DFT results

Zr2TiGeO8 [Cm] (-2.4% biaxial strain in the (010) plane) was studied in r2SCAN (remark: doubtful), where its mean electron effective mass equals 4.91 m_e.
Within PBEsol, a free-standing 2D crystal of MoReS<sub>2</sub>Se<sub>2</sub> (+4.5% in-plane uniaxial strain perpendicular to the shortest lattice vector) is found to have a lattice constant a of 3.118 Å, a lattice constant b of 5.798 Å, a mean distance to the nearest neighbour of 2.427 Å, a height between the outermost atoms of 3.380 Å, a shortest distance from S to its first shell of neighbours of 2.373 Å and a longest distance from S to its first shell of neighbours of 2.492 Å.
Within PBEsol, cubic barium titanate (-3% biaxial strain parallel to (001)) is found to have an energy relative to the unstrained cell of 27.86 meV/atom and a mean in-plane stress, positive in tension of -12.45 GPa.
Within GW (G0W0@LDA), rock-salt lithium chloride is found to have a calculated band gap of 9.19 eV. As measured, it has a band gap of 9.4 eV (NaCl structure).
Within GW (G0W0@PBE), Mg2SSe [P4/mmm] (-1.5% uniaxial strain along [110]) is found to have a calculated band gap of 3.43 eV.
Li<sub>2</sub>MnFeO<sub>4</sub> [P2, no. 3] (+0.75% axial strain in the [010] direction) was studied in PET-OMat-S (machine-learned potential), where its energy relative to the unstrained cell equals 0.206 meV/atom and its uniaxial stress, positive in tension equals 0.957 GPa.
Within PBE, a free-standing 2D crystal of In<sub>2</sub>SeS (biaxial in-plane strain ε = +1.2%) is found to have an energy relative to the unstrained cell of 2.115 meV/atom and a mean in-plane stress, positive in tension of 0.775 N/m.
Within PBE+D3(BJ), SnGeS<sub>4</sub> [P2/m, no. 10] (strained +4.5% in shear between [010] and [001]) (remark: doubtful) is found to have a hole mass (harmonic mean over directions) of 1.132 m_e.
Within PBE, LaYAl<sub>2</sub>O<sub>6</sub> [R32, no. 155] (+1.2% biaxial strain parallel to (0001)) is found to have a volume of 11.0 Å³/atom.
Within PBE, Ti3Co2Ni2Si5 [Pmm2] (+3% biaxial strain in the (001) plane) is found to have a volume of 14.6 Å³/atom.
YTiAl<sub>2</sub>O<sub>6</sub> [R3, no. 146] was studied in MACE-MPA-0 (machine-learned potential), where its volume equals 10.4 Å³/atom.
Within SevenNet-0+D3(BJ) (machine-learned potential), WMoSe2Te2 [P-6m2] (-2.25% biaxial strain in the (0001) plane) is found to have an energy relative to the unstrained cell of 13.12 meV/atom and a mean in-plane stress, positive in tension of -4.317 GPa.
Within CHGNet 0.3.0 (machine-learned potential), PdCoOSe [R3m, no. 160] (-1.5% axial strain in the [0001] direction) is found to have an energy relative to the unstrained cell of 1.584 meV/atom and a uniaxial stress, positive in tension of -2.274 GPa.
Within MACE-MPA-0 (machine-learned potential), LaIrSi<sub>3</sub> [I4mm, no. 107] (-2.25% biaxial strain parallel to (110)) is found to have a volume of 17.9 Å³/atom. Experiment gives unstrained LaIrSi3 (I4mm) a volume of 18.04 Å³/atom (diffraction).
silver plumbite (Ag<sub>2</sub>PbO<sub>2</sub>) [C2/c, no. 15] (-1.5% biaxial strain parallel to (001)) was studied in PBE, where its energy relative to the unstrained cell equals 1.331 meV/atom and its mean in-plane stress, positive in tension equals -0.627 GPa.
KTeSeO<sub>6</sub> [Imma, no. 74] was studied in r2SCAN, where its density of states within about 0.4 eV of the Fermi level equals 0.086 states/eV per atom.
Within GW (G0W0@LDA), wurtzite AlN [P63mc] (+1% uniaxial strain along [0001]) is found to have a calculated band gap of 5.69 eV. Measurements on unstrained AlN (2H, P63mc) find a band gap of 6.05 eV (direct).
Within PBEsol+U, goethite (HFeO<sub>2</sub>) [Pnma, no. 62] is found to have a hole mass (harmonic mean over directions) of 1.361 m_e and a largest spin moment on one atom of 4.167 μB. In experiments on it, the ordered moment is 4.45 μB (for Fe, at 15 K, by neutron diffraction, on a powder).
Within LDA, LuAP (LuAlO<sub>3</sub>) [R32, no. 155] is found to have a calculated smallest direct gap of 4.176 eV.
Within PBEsol, W3MoO12 [P4/mmm] (-2% uniaxial strain along [100]) is found to have a volume of 13.5 Å³/atom.
Within r2SCAN, cubic lead hafnate (relaxed from Pmmm) is found to have a volume of 14.1 Å³/atom. Experimentally, PbHfO3 (Pbam) has a volume of 14.10 Å³/atom (100 K, diffraction).
GeTiO4 [Cmmm] (on the lattice of GeSiO4) was studied in HSE06, where its calculated smallest direct gap equals 3.251 eV.
Within RPBE, Zr<sub>2</sub>VRu<sub>3</sub>Si<sub>3</sub> [Amm2, no. 38] is found to have a net magnetic moment of 0.16 μB/atom.
HfTa [R-3m, no. 166] was studied in PBEsol, where its volume equals 19.7 Å³/atom.